Calculated properties

Formula; Space group; Case; Method; Remark; Result; observed
ordered Cd0.8Zn0.2Se; R-3m, No. 166; -; r2SCAN; -; "density 6.830 g/cm³; mean distance to the nearest neighbour 2.793 Å; lattice constant a 3.964 Å; lattice constant c 48.78 Å; mean distance from the Cd site to its 6 nearest neighbours 2.832 Å"; -
Sb4O2S2TeSe; Cm, No. 8; +1% uniaxial strain along [010]; rVV10; -; calculated smallest direct gap 0.781 eV; -
WSSe; C2/m, No. 12; -; GFN1-xTB (tight binding); without LO-TO splitting; highest zone-center phonon 386 cm⁻¹; WSSe (P3m1): highest zone-centre phonon = 422 cm⁻¹ (film, 1 layer, 10 K, Raman)
Sn2TaSb3O12; P1, No. 1; -; vdW-DF-cx; -; electron effective mass 0.48 electron masses; -
Ti-Pt-Au compound TiPtAu2; P4/mmm, No. 123; -; r2SCAN; -; "density 16.03 g/cm³; mean distance to the nearest neighbour 2.846 Å; lattice constant a 4.076 Å; mean distance from the Au site to its 12 nearest neighbours 2.858 Å"; -
InGaB2P4; Amm2, No. 38; -; HISS; -; lowest optical phonon at the zone centre (negative if imaginary) 77.11 cm⁻¹; -
α-quartz silicon(IV) oxide; -; -; rigid-ion Morse (force field); -; volume 12.7 Å³ per atom; volume = 12.56 Å³/atom (diffraction)
CrZnAl2; I-4m2; -; RPA@r2SCAN; -; formation energy -0.09 eV per atom; -